Computed values

A (112̄0) slab of Sn₆AuNi₃ (No. 166) (4.3 Å thick film) was studied in r2SCAN+rVV10, where its specific surface energy equals 1.01 J m⁻².
Within HSE06+D3, a freestanding sheet of Sb₂AsS₂ (No. 12) (1L nanosheet) is found to have a cleaving energy of 0.40 J m⁻².
LaPrNi4In2 (C2/m) was studied in DFT (PBEsol), where its electronic DOS in a window of about ±0.4 eV centered on the Fermi energy equals 1.364 states/eV per atom, its spin polarization ratio near the Fermi energy equals 55.91 %, its maximum spin magnetic moment on a single atom equals 1.857 μB and its alloy formation enthalpy from the Pmma parent compounds PrNi₂In and LaNi₂In equals 3.287 meV/atom.
A gold-on-palladium substitution (Au_Pd) in Ni₄PdV (No. 216) (1 in every 4 substituted) was studied in optB86b-vdW (remark: doubtful: it includes the strain energy of another functional's geometry), where its energy of substitution equals 0.21 eV.
Experiment gives AuTa3 (Pm-3n) a volume of 17.78 Å³/atom (diffraction). A15 AuTa₃ was studied in DFT (PBEsol), where its V/N equals 17.4 Å3/atom.
A neutral nitrogen monovacancy (VN) in Al₂Ta₄CN (No. 164) (32 atoms per supercell) was studied in DFT (r2SCAN), where its average nearest-neighbor outward relaxation at the defect site equals -0.098 angstrom and its maximum displacement of a host atom from its unrelaxed position equals 0.110 angstrom.
Within PET-OMat-S (machine-learned potential), Pd₇V₅ (No. 12) is found to have a V/N of 14.4 Å3/atom.
Within rVV10, a freestanding sheet of ordered Hf₀.₅Zr₀.₅STe (No. 8) (1L nanosheet) is found to have a workfunction of 5.07 eV.
Within DFT (r2SCAN), a neutral nickel monovacancy (VNi) (4-fold site) in IrNi₃La₂Ge₄ (No. 99) (30 atoms per supercell, pure elements as reference) is found to have a defect formation enthalpy ΔHf of 0.78 eV.
Within optB88-vdW, Pb substituting for Ge in La4GeAs2 (I-42d) (1 in 4) is found to have an electronic DOS in a window of about ±0.4 eV centered on the Fermi energy of 0.820 states/eV per atom.
The (100) surface of Mg2CdZnSe4 (I-42m) (11.8 Å film) was studied in hybrid DFT (HSE06), where its electron affinity χ equals 5.12 eV.
Mo₅NbTiTa (No. 42) was studied in MS0, where its electronic DOS in a window of about ±0.4 eV centered on the Fermi energy equals 0.734 states/eV per atom.
Within hybrid DFT (HSE06), a (101) slab of scheelite-type yttrium orthovanadate (4.6 Å thick film) is found to have a specific surface energy of 0.61 J m⁻².
Within optPBE-vdW, a phosphorus-on-sulfur substitution (P_S) (4-fold site) in V₄MgS₈ (No. 216) (1 in every 32 substituted) (remark: doubtful: it includes the strain energy of another functional's geometry) is found to have an energy of substitution of 2.16 eV.
Within optB88-vdW, ZrKTe₂ (No. 160) is found to have a calculated energy band gap of 0.00 eV.
Within r2SCAN-L, Au₅SiSb (No. 123) (remark: doubtful) is found to have an electronic DOS in a window of about ±0.4 eV centered on the Fermi energy of 0.285 states/eV per atom.